Within DFT (PBEsol), InAl2GaAs2Sb2 (Pm) is found to have a bulk modulus of 57 GPa. CaBi (P63/mmc, #194) (+1.6% biaxial strain in the (0001) plane, other dimensions held) was studied in r2SCAN meta-GGA, where its mean nearest-neighbor separation equals 3.325 Å, its minimum first-shell distance around Ca equals 3.325 Å and its largest Ca–ligand distance in the first coordination shell equals 3.325 Å. GaBP2 (P-4m2, #115) (+2.4% biaxial strain in the (110) plane, other dimensions held) was studied in rSCAN, where its strain energy equals 14.52 meV per atom and its ⟨σ∥⟩ (tension positive) equals 6.302 GPa. Within HSE06 hybrid DFT, Ca4N2ClI (P-6m2) is found to have a lowest optical-branch frequency at the BZ center (negative for an imaginary mode) of 59.82 cm⁻¹. Within SevenNet-0 (machine-learned potential), NaRhF6 (R-3) (remark: without LO-TO splitting) is found to have a highest-frequency Γ mode without LO–TO splitting of 580 cm⁻¹. Within AM05, BaAuPb3 (I4mm, #107) is found to have a lowest optical-branch frequency at the BZ center (negative for an imaginary mode) of 29.29 cm⁻¹. NiSiP2 (C2, #5) was studied in r2SCAN meta-GGA, where its cell length a equals 4.921 Å, its b-axis length equals 4.924 Å, its c equals 5.510 Å, its density equals 3.700 g/cm^3, its mean nearest-neighbor separation equals 2.205 Å and its mean bond length at the Ni site for 4-fold coordination equals 2.190 Å. Within DFT (PBEsol), alpha-LaS2 (P21/c) (remark: without LO-TO splitting) is found to have a highest-frequency Γ mode without LO–TO splitting of 383 cm⁻¹. Sr2CaSnTe4 (P2/m, #10) was studied in DFT (PBEsol), where its ΔHf equals -1.33 eV/atom. Ga3AlN2SbP (Cm, #8) was studied in DFT (PBEsol), where its computed energy gap equals 0.00 eV. Within r2SCAN meta-GGA, Mg6NiPtPd4 (I4/mmm, #139) (remark: without LO-TO splitting) is found to have a highest-frequency Γ mode without LO–TO splitting of 328 cm⁻¹. Within GAM, BaRaPdO3 (C2/c, #15) is found to have a ΔHf of -1.59 eV/atom. ZrTiN2 (P-6) was studied in r2SCAN meta-GGA, where its volume equals 11.8 Å³/atom. Na2Hf2O5 (C2/m, #12) (+1.5% uniaxial strain along [100], other dimensions held) was studied in HSE06 hybrid DFT, where its computed minimum direct energy gap equals 5.047 eV. Within GLLB-SC, CsSiS3 (P-1, #2) (-0.75% uniaxial strain along [100]) is found to have a computed energy gap of 4.16 eV. Within r2SCAN meta-GGA, Cs3KRb2Au3Cl3 (Cm, #8) (remark: doubtful) is found to have a hole effective mass mh* harmonically averaged over directions of 3.459 m0. Cu2CdSiS2Te2 (C2, #5) (+2% uniaxial strain along [001], other dimensions held) was studied in DFT-LDA, where its strain energy equals 2.638 meV per atom and its uniaxial normal stress (compression negative) equals 1.882 GPa. CdZn2SeTe2 (P2, #3) was studied in PET-OMat-S (machine-learned potential), where its volume equals 26.5 Å³/atom. Within DFT (PBEsol), hR24-WB3 (R-3m) is found to have a ΔHf of -0.33 eV/atom. YScIn2N4 (P4/mmm, #123) was studied in revM11, where its computed minimum direct energy gap equals 6.141 eV. Within DFT (PBEsol), tetragonal LaVO4 (I41/amd) is found to have a lowest optical-branch frequency at the BZ center (negative for an imaginary mode) of 82.39 cm⁻¹, an orientation-averaged phonon thermal conductivity at 300 K of 7.652 W m⁻¹ K⁻¹, a κL (⊥ c, 300 K) of 6.736 W m⁻¹ K⁻¹, a c-axis κ_lat at 300 K of 9.484 W m⁻¹ K⁻¹ and a κl,avg (300 K, no isotope scattering) of 7.658 W m⁻¹ K⁻¹. BaMn2Sb2 (I4/mmm) (+3% uniaxial strain along [100]) was studied in HSE12s (remark: not the ground state), where its DOS within ~0.2 eV of EF equals 0.097 states/eV per atom, its spin polarisation of the electronic states near the Fermi level equals -22.75 % and its maximum atom-resolved spin moment equals 4.738 Bohr magnetons. When BaMn2Sb2 (I4/mmm) is measured, the ordered moment is 3.83 μB (for Mn, at 6 K, by neutron diffraction, on a single crystal). Within DFT (PBEsol), FrRuCl2F4 (P-1, #2) (remark: not the ground state; doubtful) is found to have a hole effective mass mh* harmonically averaged over directions of 1.897 m0. Within DFT (PBEsol), Hg3ZnTe4 (Amm2) (at 1 GPa) (remark: without LO-TO splitting) is found to have a highest-frequency Γ mode without LO–TO splitting of 170 cm⁻¹. Within DFT (PBEsol), Mg5Se2Te3 (I-4m2) is found to have an εs of 7.8. Ru4SnN2O (P-6m2, #187) was studied in HSE12s, where its computed energy gap equals 0.00 eV. Within HSE06 hybrid DFT, Ti6RhTe2 (P-62m, #189) is found to have a DOS within ~0.2 eV of EF of 0.543 states/eV per atom. Within HSE06 hybrid DFT, In4BP4Sb (R3m, #160) (at 3 GPa) is found to have a volume of 23.6 Å³/atom. IrAl3 (P-3m1, #164) was studied in SG4, where its DOS within ~0.2 eV of EF equals 0.413 states/eV per atom, its free-carrier plasma energy averaged over all directions equals 6.336 eV, its bare in-plane plasma frequency ωp,ab equals 6.349 eV, its intraband plasma energy for polarisation parallel to the c axis equals 6.310 eV, its ⟨ρλ⟩ (orientational average) equals 9.953 10⁻¹⁶ Ω m² and its bulk resistivity × MFP, basal plane equals 10.07 10⁻¹⁶ Ω m². Within r2SCAN meta-GGA, AuMg3Zn2 (Amm2, #38) is found to have a volume of 17.2 Å³/atom. Within r2SCAN meta-GGA, SrCdOTe (P63mc, #186) is found to have a volume of 26.0 Å³/atom. Within r2SCAN meta-GGA, YPd (Cmcm, #63) is found to have a DOS within ~0.2 eV of EF of 0.651 states/eV per atom and a mean Fermi speed of 4.958 10⁵ m/s.